First-principles data

compound	symmetry	system	observed	theory	remark	result
MgPd3Sc2	P4/mmm, No. 123	neutral palladium-site vacancy (next to 6 Pd and 8 Sc), simulation box of 24 atoms	-	r2SCAN	-	N(E) within ~0.4 eV of EF 0.555 states/eV per atom
Mo5TaW2	I4/mmm, No. 139	substitutional zirconium impurity at the tungsten site, 1 in every 8 substituted	-	r2SCAN+SOC	-	N(E) within ~0.4 eV of EF 0.457 states/eV per atom
Ti2Ni3CuAl2	P3m1	Ag substituting for Ni (next to 3 Al, 1 Cu, 3 Ni and 4 Ti), 1 in 12	-	PBEsol	-	N(E) within ~0.4 eV of EF 0.595 states/eV per atom
Hf4S3Se4Te	P3m1, No. 156	-	-	r2SCAN+D3(BJ)	-	N(E) within ~0.4 eV of EF 0.180 states/eV per atom
L21 AlCo2Nb	-	-	ordered moment 0.67 μB (for Co)	PBEsol	-	N(E) within ~0.4 eV of EF 0.529 states/eV per atom; spin polarization near EF 12.16 %; largest single-site spin moment (m_max) 0.994 μ_B; magnetocrystalline anisotropy energy (positive for an easy axis) 0.000 meV/atom; MAE per unit volume (positive for easy-axis anisotropy) 0.000 MJ/m³; orbital part of the moment on the most strongly magnetic element 0.034 μ_B
CSi3	P-3m1, No. 164	neutral carbon-site vacancy, simulation box of 32 atoms	-	PBEsol+D3(BJ)	-	N(E) within ~0.4 eV of EF 0.179 states/eV per atom
Cu3La2PdSn4	C222, No. 21	substitutional antimony impurity at the tin site (site 2 of 3), 1 in every 12 substituted	-	r2SCAN	-	N(E) within ~0.4 eV of EF 0.410 states/eV per atom
Ca6In2O	Fm-3m, No. 225	substitutional sulfur impurity at the oxygen site, 1 in every 4 substituted	-	OFR2	doubtful	N(E) within ~0.4 eV of EF 0.693 states/eV per atom
C14 Mn2Nb	-	-	-	r2SCAN	-	N(E) within ~0.4 eV of EF 1.377 states/eV per atom
Nb3Ti	Fm-3m, No. 225	substitutional scandium impurity at the titanium site, 1 in every 8 substituted	-	HSE06	-	N(E) within ~0.4 eV of EF 1.315 states/eV per atom
BNi2Pt	Cmcm, No. 63	-	-	v2-sregTM	-	N(E) within ~0.4 eV of EF 0.699 states/eV per atom
In2Mg5Zn	C2/m, No. 12	-	-	r2SCAN	-	N(E) within ~0.4 eV of EF 0.358 states/eV per atom